[r2SCAN] Y4C2P (Cmcm): average volume per atom = 19.9 Å3/atom
[r²SCAN + SOC] S3Sb4 (R-3m, No. 166) (remark: The undoped crystal's own electrons and holes change the coefficient by 10 μV/K or more up to 10²⁰ per cm³ at 300 K, up to 10²¹ at 600 K and up to 10²¹ at 900 K, and the second set's often at heavier doping and lower temperature too. Those values, of which some even have their sign reversed, hang on the overlap, and on giving electrons and holes the same relaxation time. r2SCAN can close a real gap. HSE06 gives these bands no gap): undoped electrical conductivity over relaxation time along the c axis at room temperature = 2.8 ×10¹⁸ per Ω m s, undoped electrical conductivity over relaxation time along the c axis at 600 K = 2.4 ×10¹⁸ per Ω m s, undoped electrical conductivity over relaxation time along the c axis at 900 K = 2.6 ×10¹⁸ per Ω m s
[evGW0] pyrochlore O7Ti2Y2, single point on the r2SCAN geometry: calculated band gap = 5.05 eV
[r2SCAN] Zr3Au2Zn (P4/mmm): electric field gradient (EFG) V_zz at gold nuclei = -11.1 ×10²¹ V/m², electric field gradient asymmetry η at the gold nucleus = 0.00, absolute value of the nuclear quadrupole coupling constant of gold = 147 MHz, highest zero-field quadrupole resonance frequency of the Au nuclei = 73.6 MHz
[HSE06 + SOC] AuBaSe3 (P2_1/m, No. 11): intrinsic Seebeck coefficient at room temperature = 0 μV K⁻¹, intrinsic Seebeck coefficient at 600 K = 0 μV K⁻¹
[r2SCAN] Co2La4Mg3 (P2/m, No. 10): mean spins by Hirshfeld partitioning (Co) = 1.16 μB
[r²SCAN + SOC] pyrite-type MnSe2: MAE/V = 0.080 MJ/m³, magnetocrystalline anisotropy energy = 0.033 meV per magnetic atom
[r2SCAN] InSi2Y5 (I4/mcm, No. 140): distance to the convex hull = 0.0 meV per atom, cohesive energy per atom = 4.75 eV atom⁻¹, electronic DOS g(E_F) = 0.57 per eV per atom, unrenormalized Sommerfeld coefficient γ_0 = 10.72 mJ/(mol K²)
[HSE06] Cu2F8Y (I422, No. 97): magnitude of the largest Cu magnetic moment within atomic spheres = 0.82 μB
[r²SCAN with HSE06 band edges] Ba4O10Zr3 (I4/mmm, No. 139), Ba_i center, defect formation energy minimized over growth conditions (remark: further charges may be stable): formation energy (E_F = E_g/2) = 0.60 eV
[r²SCAN+rVV10] CuPt-ordered AsIn2P, neutral V_In center, 3a site (0, 0, 0), In-rich conditions (remark: ends as As on In's site beside a vacancy of As): ΔE_f = 3.40 eV
[r2SCAN] CrIr2V (P4/mmm, No. 123), 193Ir Mössbauer spectrum: Ir quadrupole splitting = 1.75 mm/s, electric field gradient (EFG) V_zz at iridium nuclei = 11.3 ×10²¹ V/m², electric field gradient asymmetry η at the iridium nucleus = 0.12
[r2SCAN] HgPdP2O7 (C2/c), at 300 K: κ_L along a = 1.8 W m⁻¹ K⁻¹, lattice thermal conductivity along the b axis = 1.4 W m⁻¹ K⁻¹, lattice thermal conductivity along [001] = 2.0 W m⁻¹ K⁻¹
[revTPSS] Br9Cs3Sb2 (P-3m1, No. 164): calculated band gap = 2.08 eV; vs experimental value: optical gap 2.31 eV (layered vacancy-ordered perovskite, powder, UV-vis reflectance)
[r²SCAN + SOC] ZnFeRhO4 (Imma): μ_orb of Fe (spins ∥ [014]) = 0.021 μB, Fe orbital moment for magnetization along the a axis = 0.017 μB
[HSE06] Ga4SbAs3 (P-43m), As on Ga's site (remark: further charges may be stable): ZPL for capture of a valence-band hole (initial charge state 0) = 0.57 eV, Franck–Condon shift for hole capture at charge 0 = 0.15 eV, mean energy of the phonons coupled to hole capture by a centre of charge 0 = 22 meV, peak photon energy emitted if hole capture by the 0 charge state is radiative = 0.42 eV, emission FWHM at room temperature for hole capture in charge state 0 = 0.21 eV
[r2SCAN] C3Hf8N4 (C2/m, No. 12): lowest bulk plasmon energy = 19.26 eV
[r²SCAN+rVV10 shifted to the HSE06 gap] K4LaNp3S8 (R-3m, No. 166): ordinary-ray index of refraction at a wavelength of 589 nm = 3.00, refractive index n in the crystallographic c direction at λ = 589 nm = 2.19
[DD-RSH-CAM] InTe (R-3m), Te vacancy: E(0/1-) - E_VBM = 0.67 eV, E_CBM - E(0/1-) = 0.50 eV, E(1-/2-) - E_VBM = 0.78 eV, E_CBM - E(1-/2-) = 0.39 eV
[r²SCAN + SOC] AlFe2Ga (I4/mmm, No. 139): MAE/V = 0.016 MJ/m³, magnetocrystalline anisotropy energy = 0.0025 meV per magnetic atom
[GW (G0W0 from r²SCAN)] InO4RhZn (Imma, No. 74): calculated smallest direct gap = 2.49 eV, Z(VBM) = 0.74, quasi-particle pole strength at the conduction band bottom = 0.78, calculated electronic band gap E_g with SOC included = 2.51 eV, calculated direct band gap with SOC = 2.51 eV
[r²SCAN + SOC] Co2YZn4 (I4/mmm, No. 139): μ_orb of Zn (spins ∥ [110]) = -0.002 μB, μ_orb of Zn (spins ∥ [1 −1 0]) = 0.000 μB
[r²SCAN with HSE06 band edges] Sr2GaNbO6 (I4/m), Fe on Nb's site, in the growth that favours it most (remark: further charges may be stable): formation energy (E_F = E_g/2) = 0.12 eV
[r2SCAN] NdPdZn (P-62m, No. 189): hyperbolic spectral bandwidth Δ(ħω) = 0.00 eV
[r²SCAN+rVV10] Ni2Si(101)/MgB4(100) interface: interface dipole Δ = 1.53 eV
[r²SCAN+rVV10] Ni(111) on top of LiTaO3(11−20) (lithium niobate structure) (remark: this method failed a lab check: a work of adhesion's change between two substrates): ideal work of separation = 1.26 J/m^2, work of adhesion (capped at twice the metal surface energy) = 1.26 J/m^2, Young–Dupré contact angle = 119 °
[r²SCAN+rVV10] AgCuGeHgSe4 (I-4, No. 82): electric field gradient (EFG) V_zz at silver nuclei = 0.57 ×10²¹ V/m²
[r²SCAN + SOC] VCoB (P-62m): Co orbital moment for magnetization along the c axis = 0.026 μB
[r2SCAN] Co3IrSc2 (R-3m, No. 166): electric field gradient (EFG) V_zz at iridium nuclei = -29.9 ×10²¹ V/m², electric field gradient asymmetry η at the iridium nucleus = 0.00, absolute value of the nuclear quadrupole coupling constant of iridium = 589 MHz, highest zero-field quadrupole resonance frequency of the Ir nuclei = 295 MHz
[r2SCAN] IrLi4O6Sn (C2, No. 5): electric field gradient (EFG) V_zz at iridium nuclei = -31.3 ×10²¹ V/m², electric field gradient asymmetry η at the iridium nucleus = 0.07, absolute value of the nuclear quadrupole coupling constant of iridium = 617 MHz, highest zero-field quadrupole resonance frequency of the Ir nuclei = 309 MHz
[r2SCAN] CuGe2Sr (Cmcm, No. 63): shear elastic modulus = 35.3 GPa, Young's modulus = 90.1 GPa, Poisson ratio (ν) = 0.28, universal anisotropy factor A_U = 0.60, ratio of bulk to shear moduli (K/G) = 1.89, speed of sound (longitudinal) = 4.37 km/s
[DD-RSH-CAM] AgCuGa2Se2Te2 (C2, No. 5), F_Se center: E(1+/1-) - E_VBM = 0.98 eV, E_CBM - E(1+/1-) = 0.55 eV